Rb2CuVS4 in Fddd, (010) surface, 13.2 Å film by HSE12s => calculated band-gap energy 1.9 eV
(010) monoclinic ZnBi2F8 surface in C2/m, film 11.0 angstroms in thickness by HISS (remark: doubtful: the cell may not be fully relaxed) => calculated band-gap energy 6.4 eV
tetragonal FePt2 in I41/amd by GGA-PBEsol => calculated band-gap energy 0.0 eV
(100) tetragonal CeRh2Ge2 surface in I4/mmm, film 8.2 angstroms in thickness by HISS => calculated band-gap energy 0.0 eV
Sc2CuSe in Cmcm, (010) surface, 10.5 Å film by HSE => calculated band-gap energy 0.0 eV
triclinic Mg4ZnSTe3Se in P1 by r2SCAN+rVV10 => calculated band-gap energy 2.7 eV
(100) tetragonal BaZn2Si2 surface in I4/mmm, film 6.7 angstroms in thickness by GGA-PBEsol => calculated band-gap energy 0.0 eV
monoclinic arsenic trioxide in P21, two-dimensional (2D) nanosheet, 1 ML by HSE06+D3 => calculated band-gap energy 5.0 eV [measured: bulk As2O3 (phase not stated): band gap 4.0 eV]
tetragonal Al3GaN4 in I-42m by GGA-PBEsol => calculated band-gap energy 3.3 eV [measured: Al0.75Ga0.25N (alloy, wurtzite, P63mc): band gap 5.25 eV (film, 300 K, deep-UV photoluminescence)]
tetragonal AgCu2Al in P4mm by HSE => calculated band-gap energy 0.0 eV
tetragonal silver tetrabromomercurate in I-4 by HSE => calculated band-gap energy 2.5 eV
(110) cubic MgRuNiGa surface in F-43m, film 4.2 angstroms in thickness by GGA-PBEsol => calculated band-gap energy 0.0 eV
ZrTiAs2Te2 in Imm2, (100) surface, 5.4 Å film by HSE => calculated band-gap energy 0.0 eV
(11-20) hexagonal ScInS2 surface in P63/mmc, film 7.3 angstroms in thickness by HSE => calculated band-gap energy 2.1 eV
LaZnAsN in P63mc, (11-20) surface, 10.0 Å film by GGA-PBEsol => calculated band-gap energy 0.0 eV
monoclinic TaSn2Se6 in C2/m, two-dimensional (2D) nanosheet, 2L by HSE06+D3(BJ) => calculated band-gap energy 0.0 eV
BaPdO3 in P63mc by RS-DDH => calculated band-gap energy 3.4 eV
YTi2Co3 in P4/mmm by HSE => calculated band-gap energy 0.0 eV
(010) orthorhombic Cs2PdS2 surface in Immm, film 18.4 angstroms in thickness by HSE12s => calculated band-gap energy 1.8 eV
tetragonal MgY2MnB in P4/mmm by r²SCAN => calculated band-gap energy 0.0 eV
(100) tetragonal In2GaP2As surface in I-4m2, film 4.1 angstroms in thickness by HSEsol => calculated band-gap energy 1.9 eV
tetragonal Ca3AgIn2 in P4/mmm by HSE => calculated band-gap energy 0.0 eV
(11-20) trigonal YCuS2 surface in P3m1, film 5.8 angstroms in thickness by vdW-DF-cx => calculated band-gap energy 1.2 eV
rhombohedral titanium diselenide in R-3m by HSE06+D3(BJ) => calculated band-gap energy 0.0 eV [measured: TiSe2 (1T, normal state (1x1x1), P-3m1): band gap 0.08 eV (300 K, ARPES)]